DFT results

B1 scandium monoantimonide, at 1.5 GPa by LDA -> mean atomic volume 23.1 Å3/atom [measured: ScSb (Fm-3m) at ambient pressure: volume 25.05 Å³/atom (diffraction)]